* rhombohedral Co2PdNi2 [R-3m], at 20 gigapascals: DFT (PBEsol) unit-cell edge length a 2.479 Å, unit-cell parameter c 29.89 Å, mass density 10.70 g/cc, mean distance to the closest neighbouring atom 2.390 Å, shortest Ni–X distance (X in the first shell) 2.368 Å, distance from nickel to the furthest atom in its first coordination sphere 2.479 Å
* orthorhombic Ga2AlN3 [Immm], uniaxial strain ∥ [001]: -0.5%: CHGNet 0.3.0 (machine-learned potential) atomic volume 9.4 Å³ per atom
* cubic TiRu [Pm-3m], using the TiCo cell parameters: TPSS density of states within about 0.2 eV of the Fermi energy 0.248 states/eV per atom, mean carrier speed at the Fermi energy 7.931 10⁵ m/s
* trigonal Ga3N2P [P3m1], +1.2% (0001) biaxial strain: PET-OMAD-S (machine-learned potential) atomic volume 14.2 Å³ per atom
* orthorhombic HfGeTe4 [Cmc21]: r2SCAN+rVV10 atomic volume 29.7 Å³ per atom; vs expt.: volume = 29.03 Å³/atom (290 K, diffraction)
* cubic ordered Ba0.5Sr0.5TiO3 [Fm-3m]: WC calculated direct gap E_g,dir 1.754 eV; vs expt.: Ba0.5Sr0.5TiO3 (alloy, Pm-3m): smallest direct gap = 3.96 eV (film, optical transmittance)
* tetragonal BaAg2Se2 [I4/mmm], +2% (001) biaxial strain: DFT (PBE) unit-cell edge length a 4.329 Å, unit-cell parameter c 13.91 Å, mass density 6.510 g/cc, mean distance to the closest neighbouring atom 2.938 Å, shortest Se–X distance (X in the first shell) 2.797 Å, distance from selenium to the furthest atom in its first coordination sphere 2.797 Å
* rhombohedral ordered In0.8Al0.2P [R3m], uniaxial strain ∥ [0001]: -1%: r2SCAN+rVV10 m_e* 0.11 m₀